Simulation summary

1. AlVF6 (R-3): r2SCAN D_calc 3.44 g/cc, energy relative to competing phases 10 meV atom⁻¹, cohesive energy 5.26 eV/atom
2. tetragonal SnNiCu2S4 (I-4, no. 82): PBE volume 19.4 Å3/atom
3. D019 WCo3 (P63/mmc): r2SCAN volume 11.5 Å3/atom [experimental value: volume = 11.69 Å³/atom (diffraction)]
4. hexagonal NiMnGe (P-62m, no. 189): r2SCAN E_form -0.33 eV/atom
5. orthorhombic Tl4RbBr5 (Cmcm, no. 63): rev-vdW-DF2 computed E_gap 2.23 eV
6. tetragonal TiCoAs2O6 (P4_2/n, no. 86): r2SCAN+U volume 17.3 Å3/atom
7. Ti8Co16Ga3Ge4C2 (I4/mmm), double counting: fixed, kelvin: 600: PBEsol+DMFT at 600 K with a fixed double counting spectral weight on magnetic ions normalised to the total at the poorer edge of the DMFT energy gap, assigned 0 if there is no gap or a broad band sets it 0.0 %
8. FeOCl-type ZrNCl: HSE06+D3 E_form -2.00 eV/atom
9. ScZr (P-6m2): PBE net magnetization 0.00 μ_B/atom
10. tetragonal RhFe2P (I-4, no. 82): r2SCAN volume 12.1 Å3/atom
11. orthorhombic InBr (Cmcm, no. 63): DD-r2SCANH with spin-orbit coupling computed E_gap 1.51 eV [experimental value: band gap = 2.13 eV (an indirect exciton gap, at 2 K, by wavelength-modulated absorption, on a single crystal)]
12. monoclinic SnMgCu2S4 (Pm, no. 6), ISPIN = 1: r2SCAN E_form -0.67 eV/atom
13. tetragonal AlCu2ScY (P4_2/mnm, no. 136): r2SCAN volume 18.5 Å3/atom
14. tetragonal CaAg2O4 (I4_1/a, no. 88): PBE volume 13.2 Å3/atom
15. tetragonal MnBaSbF (P4/nmm, no. 129): r2SCAN net magnetization 0.00 μ_B/atom
16. cubic RhMnP (F-43m, no. 216): r2SCAN E_form -0.47 eV/atom